Calculated properties

According to HSE06, a (100)-oriented film of YCu2Si2 (t ≈ 8 Å, outermost Cu atoms replaced with Au) has a vacuum work function of 4.35 eV.

At the HSE06@PBE level, the (010) face of BaS2 (C2/c) (thickness t = 9.4 Å) shows an electron affinity (EA) of 2.17 eV.

According to HSE12s, the (10-10) face of InSnBr3 (R-3) (thickness t = 4.5 Å) has a theoretical direct gap E_g,dir of 3.566 eV.

At the PET-OMat-S (machine-learned potential) level, a silicon atom occupying an arsenic lattice site in Y8ZnAs3Te4 (R-3m) (substituted fraction x = 1/6) shows a substitutional energy of 1.45 eV.

According to MACE-MPA-0 (machine-learned potential), Cr2ZnC (R-3m) has a minimum optical phonon frequency ω_min at the Γ point (imaginary modes negative) of 111.5 cm^-1.

At the r²SCAN level, YZrGe (P4/nmm) shows a volume per atom of 23.2 Å3/atom.

According to r²SCAN+SOC, the (0001) face of Pt3Te2 (R32) (thickness t = 10.6 Å) has a vacuum work function of 5.18 eV.

At the AM05 level, Rb2SrSe2O8 (R-3m) (remark: doubtful: it includes the strain energy of another functional's geometry) shows a formation energy per atom of -1.33 eV per atom.

At the PBEsol level, FeIr2 (C2/m) (remark: not the ground state) shows a volume per atom of 13.0 Å3/atom.

According to HISS, the (110) face of RhNi2Al3 (P4/mmm) (thickness t = 12.3 Å) has a theoretical E_gap of 0.00 eV.

At the r²SCAN level, the (110) surface of TiPdSi (Pnma) (8.0 Å film) shows a vacuum work function of 4.06 eV.

According to PBEsol, a gold atom occupying a mercury lattice site (site 3 of 3) in ordered Hg0.375Zn0.625S0.75Se0.25 (P3m1) (substituted fraction x = 1/9) has a theoretical HOMO-LUMO gap of 0.000 eV.

According to MACE-MPA-0 (machine-learned potential), Ti3GaO (Cmcm) (remark: without LO-TO splitting) has a maximum zone-center phonon frequency (no LO-TO splitting) of 430 cm^-1.

At the r²SCAN level, F substituting for O in a sheet of NiO2 (1 in 24) shows a net spin magnetization integrated over the cell of 1 μB.

At the TASK level, K substituting for Sr in Sr2CoTaO6 (Fm-3m) (1 in 8) (remark: doubtful: the cells may be in different spin or electronic states, so their differences needn't come from the stated change) shows a net spin magnetization integrated over the cell of 17 μB and a largest single-site spin moment (m_max) of 3.182 μB.

According to r²SCAN, a neutral Sc-on-Pd antisite in ScPdP (P31m) (27-atom cell) has an average outward breathing displacement of the defect's nearest neighbours of 0.037 Å and a largest displacement of a host atom of 0.112 Å.

At the r²SCAN level, a 2D sheet of Ti2CF2 (P-3m1) (number of layers: 1) (remark: doubtful: it includes the strain energy of another functional's geometry) shows a formation energy per atom of -2.43 eV per atom.

At the PBEsol level, NiSbO2 (C2221) shows a density of electronic states g(E) within roughly 0.2 eV on either side of the Fermi level of 0.188 states/eV per atom, a spin polarization P close to the Fermi level of -73.46 %, an isotropic shear modulus μ (Hill approximation) of 34.98 GPa, an aggregate Young's modulus Y (VRH) of 92.28 GPa, a largest single-site spin moment (m_max) of 0.915 μB and a Voigt-Reuss-Hill Poisson ratio ν_VRH of 0.319.

At the r²SCAN+rVV10 level, a neutral Al vacancy (4-fold site) in LaAl3Si (I4mm) (25-atom cell) shows a density of electronic states g(E) within roughly 0.4 eV on either side of the Fermi level of 0.440 states/eV per atom.

At the r²SCAN level, a neutral arsenic vacancy (next to 3 Co, 1 Pd and 4 Ti) in Ti3Co2Pd2As4 (Pm) (33-atom cell, chemical potentials of the pure elements) shows a formation enthalpy of 3.18 eV.

At the HSE06 level, neutral manganese on the niobium site (site 4 of 5) in Nb14WMn (P4/mmm) (32-atom cell, chemical potentials of the pure elements) (remark: doubtful: it includes the strain energy of another functional's geometry) shows a formation enthalpy of 1.88 eV.

At the HSE06 level, a phosphorus atom occupying an oxygen lattice site (5-fold site) in perovskite YTiO3 (substituted fraction x = 1/24) (remark: doubtful: it includes the strain energy of another functional's geometry) shows a substitutional energy of 6.63 eV.

According to PBEsol, Pt substituting for Cu in Cu2GeTe3 (Cm) (1 in 10) has a density of electronic states g(E) within roughly 0.4 eV on either side of the Fermi level of 0.288 states/eV per atom.

At the PBEsol level, Zr substituting for Lu in SrLuCuSe3 (Cmcm) (1 in 6) (remark: doubtful) shows a net spin magnetization integrated over the cell of 0.214 μB and a largest single-site spin moment (m_max) of 0.111 μB.

According to HSE06, Ca2RhZn3 (P63/mmc) (remark: doubtful: it includes the strain energy of another functional's geometry) has a formation energy per atom of -0.42 eV per atom.

At the r²SCANh level, AgAlO2 (P63/mmc) shows a theoretical largest E_g near the Fermi energy of 2.724 eV and a theoretical HOMO-LUMO gap of 2.724 eV. As measured, AgAlO2 (Pna21) has a band gap of 2.95 eV (powder).

At the HSE06 level, the (11-20) surface of Ir2CoPt (R3m) (8.1 Å film) shows a density of electronic states g(E) within roughly 0.2 eV on either side of the Fermi level of 0.510 states/eV per atom, a spin polarization P close to the Fermi level of 11.19 % and a largest single-site spin moment (m_max) of 2.468 μB.

At the HSE06 level, the (100) face of MgPtPd4 (Cmmm) (thickness t = 3.9 Å) (remark: doubtful: it includes the strain energy of another functional's geometry) shows a surface energy of 1.55 J m⁻².

At the r²SCAN level, a zirconium atom occupying a hafnium lattice site (site 1 of 3) in ScHf5C6 (C2/m) (substituted fraction x = 1/20) shows a density of electronic states g(E) within roughly 0.4 eV on either side of the Fermi level of 0.216 states/eV per atom.

According to r²SCAN, a neutral La-on-Cu antisite (next to 6 Cu and 6 La) in La3Cu8Zn (P3m1) (36-atom cell, from the pure elements) has a formation enthalpy of 1.42 eV.

According to PBEsol, a strontium atom occupying a potassium lattice site in K2NaZnF6 (I4/m) (substituted fraction x = 1/6) has a substitutional energy of -5.84 eV.

At the mBEEF level, a neutral phosphorus vacancy (site 1 of 2) in In5N3P2 (R3m) (supercell of 30 atoms) shows a density of electronic states g(E) within roughly 0.4 eV on either side of the Fermi level of 0.123 states/eV per atom.